Calculated properties

* orthorhombic NaZnSiO₃(OH) (space group No. 19): r2SCAN+rVV10 magnetic moment 0.00 μB/atom
* tetragonal Mn₂VO₆ (space group No. 136): HSE06 band gap by HSE06 1.23 eV
* orthorhombic RbPdAuCl₄ (space group No. 62): r2SCAN formation energy -1.02 eV/atom
* tetragonal Y₃Pt₂ (space group No. 127): r2SCAN formation energy -1.11 eV/atom
* orthorhombic MgAu₃ (space group No. 59): r2SCAN volume 17.3 Å³/atom [expt.: MgAu3 (Cmcm): volume = 16.92 Å³/atom (diffraction)]
* Y2BiGaO6 (space group Cmc21): r2SCAN volume 13.9 Å³/atom
* CuMn4AsTe3 (space group P2221): r2SCAN+rVV10 computed band gap 0.72 eV
* tetragonal LiAlSiS₄ (space group No. 82): HSE06 computed least direct gap 4.39 eV, density 2.17 g/cm³, energy above competing phases 33 meV/atom
* hexagonal ZrTiB₄ (space group No. 191): PBE volume 9.4 Å³/atom
* cubic KCd₂InCl₆ (space group No. 225): r2SCAN+rVV10 volume 27.4 Å³/atom
* Ti3Ta2Ni2B11 (space group Imm2): r2SCAN formation energy -0.69 eV/atom
* trigonal BaAlSn (space group No. 156): r2SCAN density 4.81 g/cm³, energy above competing phases 10 meV/atom, cohesive energy 3.53 eV/atom, states at Fermi level 0.44 per eV per atom